When unstrained Fe0.6Ni0.4 (alloy, Fm-3m) is measured, the ordered moment is 2.44 μB (polycrystal, for Fe, 298 K, disordered, neutron scattering). According to DFT-PBEsol, Fe₃Ni₂ (C2/m) ((100) biaxial strain, ε = -1.2%) has an electronic density of states near the Fermi level (within about 0.2 eV) of 1.136 states/eV per atom, a maximum site-projected spin moment of 2.484 μB, a strain energy of 2.348 meV atom⁻¹ and a mean in-plane normal stress in the tension-positive convention of -2.461 GPa.

At the DFT-PBE level, W₂TeO₉ (Cmmm) shows a unit-cell parameter a of 7.448 Å, a cell parameter along the b axis of 12.78 Å, a c-axis length of 3.831 Å, a D_calc of 5.822 g/cm3, a ⟨dNN⟩ of 1.917 Å and a shortest center-to-vertex distance in the W coordination polyhedron of 1.915 Å.

According to SevenNet-l3i5 (machine-learned potential), InAlN₂ (P3m1) has a modulus of rigidity (Hill average) of 69.21 GPa, a polycrystalline Young's modulus (Hill) of 179.6 GPa, a C11 of 246.5 GPa, a C12 of 110.2 GPa, a C13 of 82.93 GPa and a C33 of 284.4 GPa.

When unstrained Fe (Im-3m) is measured, the volume is 11.73 Å³/atom (diffraction). According to DFT-PBE, iron (I4/mmm) ((100) biaxial strain, ε = -2%) has a cell volume per atom of 10.4 A^3/atom.

At the DFT (LDA) level, MgZnAl4O8 (F-43m) (remark: doubtful: it includes the strain energy of another functional's geometry) shows an E_form of -3.16 eV/atom.

According to DFT-PBE, a two-dimensional crystal of Mn₂VSbTe₅ (+3% in-plane biaxial strain) (remark: doubtful) has a work function of 4.90 eV.

At the PET-OMAD-S (machine-learned potential) level, Sb2WO6 (Aea2) shows a lowest q = 0 optical phonon frequency ν_opt (minus sign if imaginary) of 41.12 cm^-1.

According to DFT-PBEsol, MgGeN2 (R3m) (+0.75% biaxial strain in the (0001) plane) (remark: without LO-TO splitting) has an ω_max(Γ) of 812 cm^-1.

Experiment gives Si (Fd-3m) a smallest direct gap of 3.35 eV (diamond, 0 K, at zone centre). According to DFT-PBEsol, diamond cubic Si (Fd-3m) has a computed lowest direct bandgap of 2.516 eV.

According to DFT (LDA), CuAu-I ordered InGaAs₂ (remark: without LO-TO splitting) has an ω_max(Γ) of 245 cm^-1.

According to DFT-PBE, MoMnCo₂₁B₆ (F4̄3m) has an E_form of -0.19 eV/atom.

In experiments on BiAsO4 (I41/a), the volume is 12.58 Å³/atom (diffraction). According to DFT-PBE, tetrarooseveltite (bismuth arsenate) has a cell volume per atom of 13.2 A^3/atom.

According to revPBE+D3(BJ), SnGe3O8 (Cmmm) (-1.2% uniaxial strain along [010]) has a me* of 0.20 m_0.

According to DFT (r2SCAN), TiBiAl₂O₆ (P4/mmm) has a magnetization M of 0.10 μB/atom.

At the DFT (r2SCAN) level, SnCd₂Te₃ (I4/mmm) (remark: doubtful: it includes the strain energy of another functional's geometry) shows an E_form of -0.35 eV/atom.

According to MACE-MPA-0 (machine-learned potential), NbZrCN (P4/mmm) (-1% uniaxial strain along [100]) has a strain energy of 1.353 meV atom⁻¹ and a uniaxial stress σ (positive in tension) of -3.692 GPa.

According to DFT-PBE, Li₂BiAsF₁₂ (P1̄) has a bulk modulus of 13 GPa.

At the PW91 level, yttrium orthoaluminate (R3̄c) ((0001) biaxial strain, ε = +1%) shows a computed band gap of 4.95 eV.

According to rev-vdW-DF2, SnTi₂S₆ (P3̄m1) has a lowest q = 0 optical phonon frequency ν_opt (minus sign if imaginary) of 29.78 cm^-1.

In experiments on HgS (F-43m), the formation enthalpy is -53.6 kJ/mol (black, cubic). According to PET-OMat-S (machine-learned potential), beta-mercury sulfide (F4̄3m) has an E_form of -0.12 eV/atom.

According to MACE-MPA-0+D3(BJ) (machine-learned potential), K₃Ca₂SbO₆ (Fddd) (uniaxial [010] strain of -3.6%) has a cell volume per atom of 14.7 A^3/atom.

At the rev-vdW-DF2 level, W₃MoSe₈ (P6̄m2) (uniaxial [112̄0] strain of +3%) shows a c-axis length of 26.01 Å, a D_calc of 8.450 g/cm3, a ⟨dNN⟩ of 2.537 Å, a shortest center-to-vertex distance in the W coordination polyhedron of 2.538 Å, a maximum distance from W to its first-shell neighbors of 2.561 Å and a mean strain normal to the load axis of -0.594 %.

According to DFT (r2SCAN), PbGeO₂ (P4/nmm) (remark: doubtful: it includes the strain energy of another functional's geometry) has an E_form of -1.09 eV/atom.

At the DFT-PBEsol level, ZrMn₆Al₃As₃ (P6̄m2) ((0001) biaxial strain, ε = +4.5%) shows an out-of-plane strain normal to (0001) of -1.537 %.

According to PW91, HfTiMoN₃ (P3m1) has an E_form of -1.23 eV/atom.

At the PBE+U level, VSO₃F (P2₁/c) shows a magnetization M of 0.33 μB/atom.

According to DFT-PBEsol, Ba₂SrSO₆ (Fm3̄m) has a bulk modulus of 126 GPa.

According to PET-MAD-S 1.6 (machine-learned potential), rock-salt tin arsenide has a modulus of rigidity (Hill average) of 36.10 GPa, a polycrystalline Young's modulus (Hill) of 92.19 GPa, a C11 of 138.9 GPa, a C12 of 33.74 GPa and a C44 of 27.95 GPa.

According to PBE+D3(BJ), NbSTe (R3m) has a cell volume per atom of 22.0 A^3/atom.

At the PBE+D3(BJ) level, In2O2BrI (P4mm) shows a lowest q = 0 optical phonon frequency ν_opt (minus sign if imaginary) of -70.28 cm^-1.

Measurements on unstrained SiC (alpha, wurtzite, P63mc) find a hole mass of 1 m_e (300 K). According to r²SCAN+rVV10, SiC (P-6m2) (-1% uniaxial strain along [1-100]) (remark: doubtful) has a reciprocal of the direction-averaged inverse hole effective mass of 0.758 m_0.

At the DFT (r2SCAN) level, SrTi₂ZrO₆ (P4/mmm) (external pressure of 12 GPa) (remark: doubtful) shows a maximum site-projected spin moment of 0.001 μB.